Simulation summary

Crystal & Symmetry & System & Theory & Remark & Result & measured \\
\hline
rutile SnO2 & P42/mnm & +3% biaxial strain in the (001) plane, other dimensions held & DFT (PBEsol) & - & average nearest-neighbor distance ⟨d$_{NN}$⟩ 2.089 Å; shortest O–neighbor distance in the first coordination shell 2.089 Å; longest O–X distance (X = first-shell neighbor) 2.139 Å & - \\
PbHg5Se6 & P3m1 & - & HSE06+D3(BJ) & - & calculated bandgap 0.4 eV & - \\
Mg4H7F & Amm2 & - & DFT (LDA) & doubtful: it includes the strain energy of another functional's geometry & formation energy from the elements -0.7 eV/atom & - \\
In1 N4 Sc1 Y2 & No. 12 & - & r2SCAN0 & - & calculated bandgap 3.0 eV & - \\
C1 Mo2 N3 Ru2 & No. 156 & - & DFT (LDA) & doubtful: it includes the strain energy of another functional's geometry & formation energy from the elements 0.0 eV/atom & - \\
half-Heusler DyPtBi & - & -0.5% biaxial strain in the (001) plane & DFT (PBE) & - & mass per unit volume 12.11 g/cc; average nearest-neighbor distance ⟨d$_{NN}$⟩ 2.933 Å; shortest Dy–neighbor distance in the first coordination shell 2.933 Å; longest Dy–X distance (X = first-shell neighbor) 2.933 Å & - \\
S8 Ta1 W3 & No. 25 & -3% biaxial strain in the (010) plane & rev-vdW-DF2 & - & calculated bandgap 0.0 eV & - \\
NaMn2InS4 & I-42m & - & DFT (PBE) & - & conduction-band effective mass 1.75 m_e & - \\
Fe3 Ru1 Sn4 & No. 146 & - & DFT (r2SCAN) & - & magnetic moment 0.7 μ_B/atom & - \\
In3 N1 P2 & No. 156 & - & PET-MAD-S 1.6 (machine-learned potential) & without LO-TO splitting & top zone-centre optical mode 516 1/cm & - \\
Li1 Pd7 & No. 225 & - & DFT (LDA) & - & formation energy from the elements -0.2 eV/atom & - \\
Al3 Ga2 N1 P4 & No. 8 & -1.5% biaxial strain in the (100) plane & HSE06@PBE & - & calculated direct band gap 1.948 eV & - \\
Mg4 N4 V1 & No. 215 & spins ferromagnetic & LAK & - & DOS within ~0.4 eV of E$_F$ 0.253 states/eV per atom; spin polarization ratio near the Fermi energy 100 %; largest on-site spin moment 1.199 Bohr magnetons & - \\
Li2 Nb1 P1 S6 & No. 146 & +2% uniaxial strain along [1-100], other dimensions held & PBE+D3(BJ) & - & E(ε) − E(0) 1.133 meV atom⁻¹; longitudinal stress in uniaxial tension (+) or compression (−) 1.137 GPa & - \\
S2 W1 & - & two-dimensional structure, -2% biaxial strain in its plane & hybrid DFT (HSE06) & - & calculated direct band gap 2.640 eV & - \\
A7 Sb & - & -1% biaxial strain in the (10-10) plane & vdW-DF-C09 & - & mean atomic volume 31 Å3/atom & unstrained Sb (R-3m): volume 30.14 Å³/atom (diffraction) \\
S1 Se3 Ti1 V1 & No. 6 & - & PBE+D3(BJ) & - & mass per unit volume 5.355 g/cc; average nearest-neighbor distance ⟨d$_{NN}$⟩ 2.434 Å; unit cell dimension a 5.808 Å; b-axis lattice constant 3.360 Å; length of lattice vector c 5.844 Å; angle β between the conventional lattice vectors a and c 90.17 ° & - \\
C5 Nb1 Ta2 W2 & No. 12 & - & optB88-vdW & doubtful: it includes the strain energy of another functional's geometry & formation energy from the elements -0.4 eV/atom & - \\
K1 P2 & No. 227 & - & PBE+D3(BJ) & doubtful & formation energy from the elements 0.0 eV/atom & - \\
Au1 Ga1 S2 & No. 12 & - & DFT (PBE) & - & mean atomic volume 18 Å3/atom & - \\
CaCdHg6S8 & P-42m & - & DFT (r2SCAN) & - & hole effective mass m$_h$* harmonically averaged over directions 0.224 m_e & - \\
Ge4 Pd1 Pt2 Ru1 & No. 6 & on the lattice of RuPdNi2Ge4 & DFT (PBEsol) & - & DOS within ~0.2 eV of E$_F$ 0.340 states/eV per atom & - \\
Co3 Ge2 Si1 W3 & No. 174 & - & DFT (PBEsol) & - & mean atomic volume 13 Å3/atom & - \\
O3 Pd1 Sr2 & No. 71 & +2% uniaxial strain along [001], other dimensions held & DFT (r2SCAN) & - & E(ε) − E(0) 4.314 meV atom⁻¹; longitudinal stress in uniaxial tension (+) or compression (−) 4.660 GPa & - \\
Ga1 In3 Se2 Te2 & - & two-dimensional structure, +1% uniaxial strain in its plane, at right angles to a shortest lattice vector & PBE+D3 & doubtful & VBM depth below vacuum 5.6 eV & - \\
Al1 As6 Ga7 P2 & No. 146 & +1.2% biaxial strain in the (0001) plane & GFN1-xTB (tight binding) & - & mean atomic volume 22 Å3/atom & - \\
Hf1 O6 Pb2 Zr1 & No. 107 & at 5 GPa & optB88-vdW & - & hole effective mass m$_h$* harmonically averaged over directions 0.533 m_e & - \\
PbGeSeS3 & P1 & - & DFT (PBE) & - & mean atomic volume 30 Å3/atom & - \\
Ge4 Si1 Sn3 & No. 156 & - & DFT (PBE) & - & DOS within ~0.2 eV of E$_F$ 0.079 states/eV per atom & - \\
Co1 Si1 Ti1 & No. 189 & +1% uniaxial strain along [1-100] & DFT (PBEsol) & - & average lateral strain -0.283 % & - \\
Ag2TaNbO6 & R3 & - & SevenNet-0 (machine-learned potential) & - & bulk modulus 124 GPa & - \\
Mn1 P1 S3 & No. 12 & +2.4% biaxial strain in the (001) plane, other dimensions held & hybrid DFT (HSE06) & - & calculated bandgap 2.9 eV & unstrained Mn1 P1 S3 (C2/m): band gap 3.0 eV \\